1. monoclinic ordered SnS0.5Se0.5 [P2_1/c, no. 14]: DFT (PBEsol) volume per atom 25 Å³ per atom
2. L10-ordered PdFe, P = 1.5 GPa: DFT (PBEsol) density of states N(E) averaged over approximately EF ± 0.2 eV 0.624 states/eV per atom, Fermi-surface average of vF 4.985 10⁵ m/s, spin polarization around the Fermi energy -56.58 %, max. atomic spin moment ms 2.899 Bohr magnetons, enthalpy relative to the CsCl-type phase -145.7 meV per atom; vs experiment: PdFe (P4/mmm) at ambient pressure: ordered moment 3.01 μB (for Fe, extrapolated from room temperature to 0 K, by neutron diffraction)
3. rock-salt ZrN: MACE-MPA-0 (machine-learned potential) polycrystalline shear modulus in the Voigt-Reuss-Hill approximation 127.1 GPa, modulus of elasticity (Hill average) 326.0 GPa, C11 482.7 GPa, C12 133.6 GPa, C44 102.6 GPa, ν_VRH 0.283; vs experiment: shear modulus 157 GPa (cubic rocksalt), Young's modulus 510 GPa (fcc), C11 471 GPa (295 K, neutron scattering), C12 88 GPa (rock salt), C44 138 GPa (rock salt), Poisson's ratio 0.25
4. monoclinic ReMo2TaS8 [P2/m, no. 10]: rev-vdW-DF2 density of states N(E) averaged over approximately EF ± 0.4 eV 0.554 states/eV per atom
5. Mn3InC [Pm-3m], spins alternating (111) planes: DFT (PBEsol) mass density 8.287 g cm⁻³, avg. NN distance rNN 2.094 Å
6. orthorhombic NiCrF4 [Cmmm, no. 65]: LDA+U (remark: not the ground state) volume per atom 11 Å³ per atom
7. trigonal Sn4Cu3Ni5 [P3m1, no. 156]: LAK (remark: doubtful: it includes the strain energy of another functional's geometry) enthalpy of formation 0.1 eV per atom
8. zinc-blende BiGa: DFT (PBEsol) density of states N(E) averaged over approximately EF ± 0.2 eV 0.106 states/eV per atom, polycrystalline shear modulus in the Voigt-Reuss-Hill approximation 20.95 GPa, modulus of elasticity (Hill average) 53.85 GPa, C11 60.71 GPa, C12 32.31 GPa, C44 27.19 GPa